With HISS, we obtain for rhombohedral LaFClI (R3m, rhombohedral) a theoretical minimum direct band gap of 4.494 eV.
Calculations on monoclinic Cd2Si2As3N (C2, monoclinic) with DFT-HSE06 yield an electron effective mass m* of 0.14 m_e.
Calculations on monoclinic ScSbSe3 (P2_1/m, monoclinic) (uniaxial [100] strain of +2%, laterally clamped) with DFT (LDA) yield a theoretical VBM–CBM gap of 0.49 eV.
Calculations on orthorhombic Cd2Pb3S3Se2 (Imm2, orthorhombic) (lattice parameters set to Cd2Hg3S3Se2 values) with DFT-r2SCAN yield an average nearest-neighbor distance ⟨d_NN⟩ of 2.538 Å and a mean distance d_avg of the 4 nearest atoms from the Pb site of 2.705 Å.
With DFT-PBEsol, we obtain for tetragonal BePbSb2 (I-42d, tetragonal) a C33 of 68.33 GPa, a C44 of 29.96 GPa, a frequency of the highest optical mode at Γ in the computed cell of 486.8 cm⁻¹, a polycrystalline Poisson's ratio ν (Hill average) of 0.284, a polycrystalline longitudinal sound velocity of 3.433 km/s and a transverse elastic wave velocity in the polycrystal of 1.884 km/s.
Calculations on Pb4CdSTe4 (R-3m) (+1.6% biaxial strain in the (0001) plane, other dimensions held) with DFT-HSE06 yield a frequency of the lowest Γ-point optical mode (negative values denote imaginary frequencies) of -28.42 cm⁻¹.
Calculations on Rb2Ga2SiGe (P-6m2) (+3% biaxial strain in the (0001) plane) with DFT-HSE06 yield a (0001) out-of-plane strain of -0.568 %.
Calculations on tetragonal NiCu2 (I4/mmm, tetragonal) (uniaxial [110] strain of -2.4%, laterally clamped) with DFT-r2SCAN yield a density of electronic states g(E) within roughly 0.2 eV on either side of the Fermi level of 0.575 states/eV per atom, an average Fermi velocity of 5.132 10⁵ m/s, a strain energy E_s of 4.623 meV atom⁻¹ and a uniaxial tensile stress (negative in compression) of -5.831 GPa.
Calculations on trigonal Pb2HgZn3Te6 (P3m1, trigonal) with DFT-HSE06 yield a theoretical minimum direct band gap of 1.120 eV.
Calculations on tetragonal LaAg3Si (I4mm, tetragonal) with PET-OMat-S (machine-learned potential) yield a Hill shear modulus of 19.07 GPa, a Hill Young's modulus E_H of 52.74 GPa, a polycrystalline Poisson's ratio ν (Hill average) of 0.383, a polycrystalline longitudinal sound velocity of 3.644 km/s, a transverse elastic wave velocity in the polycrystal of 1.588 km/s and a Θ_D (elastic) of 191.9 K.
With rVV10, we obtain for orthorhombic ordered Ga0.25In0.75N (Pmn2_1, orthorhombic) (remark: doubtful: the gap is so narrow that the bands may be crossed or inverted) a theoretical VBM–CBM gap of 0.02 eV.
With MACE-MPA-0 (machine-learned potential), we obtain for tetragonal CaFe2Al3 (P4/mmm, tetragonal) an average volume per atom of 15.7 Å³/atom.
Calculations on CuInTe2 (I-42d) (-3% uniaxial strain along [100], other dimensions held) with DFT-HSE06 yield a theoretical minimum direct band gap of 1.048 eV, a strain energy E_s of 5.596 meV atom⁻¹ and a uniaxial tensile stress (negative in compression) of -1.996 GPa. In experiments on unstrained CuInTe2 (I-42d), the band gap is 1.06 eV.
Calculations on trigonal ordered In0.25Al0.75N (P3m1, trigonal) with LDA (VWN) yield a theoretical VBM–CBM gap of 1.46 eV.
Calculations on monoclinic ZrTiAu2Al2 (C2/m, monoclinic) with PET-OMat-S (machine-learned potential) (remark: doubtful: the cell and its end members may not have kept one structure) yield a mixing enthalpy with respect to P63/mmc TiAuAl and P63/mmc ZrAuAl of -4.262 meV atom⁻¹.
With DFT-HSE06, we obtain for tetragonal CaIrSn (P4/nmm, tetragonal) (P = 4.5 GPa) a density of electronic states g(E) within roughly 0.2 eV on either side of the Fermi level of 0.363 states/eV per atom.